Simulation summary

Task: estimate the PET-MAD-S 1.6 (machine-learned potential) result for BeAg2F4 (space group I-42m) (remark: without LO-TO splitting).
Answer: ω_max(Γ) 777 1/cm

Q: What does EAM (force field) give for MgZrAu (space group P4/nmm) (remark: without LO-TO splitting)?
A: The ω_max(Γ) is 257 1/cm.

Task: estimate the PBEsol result for Ag2Se3 (space group Fdd2) (remark: without LO-TO splitting).
Answer: ω_max(Γ) 212 1/cm

Task: estimate the HSE06 result for IrGa2Al6 (space group P-62m) (remark: without LO-TO splitting).
Answer: ω_max(Γ) 335 1/cm

Q: What does SevenNet-l3i5 (machine-learned potential) give for NaSr2Ca2B3N6 (space group Fmmm) (remark: without LO-TO splitting)?
A: The ω_max(Γ) is 1750 1/cm.

Task: estimate the PBEsol result for BiNbO4 (space group Cmc2_1) (remark: without LO-TO splitting).
Answer: ω_max(Γ) 858 1/cm
Experimentally, BiNbO4 (Pnna) has a highest zone-centre phonon of 894 cm⁻¹ (powder, Raman scattering at room temperature).

Q: What does PET-OMAD-S (machine-learned potential) give for GeBi2Se2Te2 (space group R-3m) (remark: doubtful: it relaxed to a cell whose proportions differ from the given one's by over 8%; without LO-TO splitting)?
A: The ω_max(Γ) is 168 1/cm.

Task: estimate the BLYP result for alpha-Ti3Au (space group Pm-3m) (remark: without LO-TO splitting).
Answer: ω_max(Γ) 221 1/cm